Calculated properties

HSE06 hybrid DFT run on Ti3O7H2 (space group C2/m) finished: theoretical band gap = 4.9 eV; vs experiment: Ti3O7H2 (layered trititanate, C2/m): band gap 3.65 eV (nanostructure, UV-vis diffuse reflectance)
revPBE run on NbSe3 (space group P2_1/m) (remark: it relaxed far from the starting structure) finished: lattice constant a = 13.276 Å, lattice constant b = 3.529 Å, lattice constant c = 17.000 Å, cell angle β = 117.48 degrees
r2SCAN with independent particles and HSE06's gap, where absorption reaches 1 per μm run on scheelite-type CaMoO4 (space group I41/a), on the r2SCAN structure finished: theoretical optical gap = 5.13 eV; vs experiment: band gap 3.87 eV (powder, optical band gap)
DFT (PBEsol) run on scacchite (MnCl2) finished: energy of formation = -1.0 eV/atom; vs experiment: formation enthalpy -112 kcal/mol (298 K)
r2SCAN meta-GGA run on willemite (Zn2SiO4) finished: lattice constant a = 13.959 Å, lattice constant c = 9.297 Å; vs experiment: a = 13.94, c = 9.31 Å (willemite)
SCAN run on Ru2CeSi2 (space group I4/mmm) finished: net moment = 0.2 μB/atom
DFT (PBEsol) run on C15 ZrCr2 (space group Fd-3m) finished: lattice constant a = 7.051 Å; vs experiment: a = 7.205 Å (C15)
revPBE+D3 run on TaYSr2O6 (space group P2_1/c) finished: static permittivity = 28; vs experiment: Sr(Y0.5Ta0.5)O3 (alloy, perovskite): static permittivity 28 (ceramic, microwave frequency)
r2SCANh run on ReCl3 (space group R-3m) finished: theoretical least direct gap = 1.70 eV
PBE0 run on rhombohedral Sm (remark: perhaps far from converged in the k-mesh) finished: Debye temperature = 190 K; vs experiment: Debye temperature 169 K (α, 0 K, from elastic constants)
vdW-DF3-opt2 run on Ga4BaSe7 (space group Pc) finished: volume = 26 Å³/atom; vs experiment: volume 26.01 Å³/atom (93 K, diffraction)
DFT (PBE) run on In2Ag2GeSe6 (space group Cc) finished: lattice constant a = 13.026 Å, lattice constant b = 7.679 Å, lattice constant c = 12.961 Å, cell angle β = 109.38 degrees; vs experiment: a = 12.692, b = 7.492, c = 12.644 Å (on the paper's own axes)
revPBE run on rhombohedral TaAgO3 (space group R3c) finished: volume = 13 Å³/atom; vs experiment: volume 12.10 Å³/atom (diffraction)
rVV10 run on NaBa2Cu3S5 (space group C2/m) finished: volume = 22 Å³/atom; vs experiment: volume 21.35 Å³/atom (293 K, diffraction)
optB86b-vdW run on NaSb (space group P2_1/c) finished: lattice constant a = 6.736 Å, lattice constant b = 6.339 Å, lattice constant c = 12.395 Å, cell angle β = 117.03 degrees; vs experiment: a = 6.8, b = 6.34, c = 12.48 Å (experimental cell quoted from Crystal Structures 1, on the paper's own axes)
HSE06+D3 run on cubic CdSe (space group F-43m) finished: energy of formation = -0.7 eV/atom; vs experiment: CdSe (hexagonal, P63mc): formation enthalpy -136 kJ/mol
r2SCAN0 run on YAB (YAl3(BO3)4) (space group R32) finished: theoretical band gap = 8.6 eV; vs experiment: optical gap 7.5 eV (ultraviolet transmission cutoff)
vdW-DF-cx run on orthorhombic GaLaO3 (space group Pnma) finished: volume = 12 Å³/atom; vs experiment: volume 11.78 Å³/atom (diffraction)
r2SCANh run on chalcopyrite FeCuS2 finished: volume = 18 Å³/atom; vs experiment: volume 18.22 Å³/atom (diffraction)
HSE06 hybrid DFT run on AgIO3 (space group Pca2_1) finished: energy of formation = -0.2 eV/atom; vs experiment: formation enthalpy -171.21 kJ/mol
PBEsol-1/2 run on CuLa3O2S3 (space group Pnma), based on the r2SCAN crystal structure finished: theoretical band gap = 2.2 eV
revTPSS run on Ba2NiWO6 (space group Fm-3m) finished: spin moment of Ni = 1.61 μB; vs experiment: ordered moment 2.3 μB (perovskite, for Ni, neutron diffraction)
PBE0 run on C15 Al2Ca (space group Fd-3m) finished: isotropic shear modulus = 41.3 GPa, isotropic Young's modulus = 101 GPa, isotropic Poisson's ratio = 0.218, elastic constant C11 = 121 GPa, elastic constant C12 = 28.5 GPa, elastic constant C13 = 28.5 GPa; vs experiment: Young's modulus 85.5 GPa (nanoindentation), C11 97 GPa
r2SCAN, at 300 K with vibrations run on zinc blende BP (space group F-43m) finished: volume = 12 Å³/atom; vs experiment: volume 11.68 Å³/atom (diffraction)
r2SCAN+U run on gillespite (FeBaSi4O10) finished: lattice constant a = 7.553 Å, lattice constant c = 16.181 Å; vs experiment: a = 7.495, c = 16.05 Å (gillespite, X-ray diffraction)
HSEsol run on hübnerite (WMnO4) finished: static permittivity = 15; vs experiment: static permittivity 16.5 (298 K, eps33 component, 5-500 kHz)
r2SCAN+D4 run on Sn2Ta2O7 (space group Fd-3m) finished: energy of formation = -2.4 eV/atom
HSE06+D3 run on MnB4 (space group P2_1/c) finished: bulk modulus = 304 GPa; vs experiment: bulk modulus 254 GPa (monoclinic, Peierls-distorted, synchrotron powder X-ray diffraction in diamond anvil cell)
r2SCAN+D3 run on Ni3TeO6 (space group R3) finished: spin moment of Ni = 1.63 μB; vs experiment: ordered moment 2.03 μB (for Ni, neutron powder diffraction)
BLYP run on YCrO4 (space group I41/amd) finished: isotropic shear modulus = 45.2 GPa, isotropic Young's modulus = 120 GPa, isotropic Poisson's ratio = 0.330, elastic constant C11 = 195 GPa, elastic constant C12 = 50.0 GPa, elastic constant C13 = 80.4 GPa
r2SCAN meta-GGA run on CoPS3 (space group C2/m) (remark: in its own antiferromagnetic order) finished: net moment = 0.0 μB/atom
HSEsol run on Nd2Zr2O7 (space group Fd-3m) (remark: without LO-TO splitting) finished: top optical phonon = 774 cm-1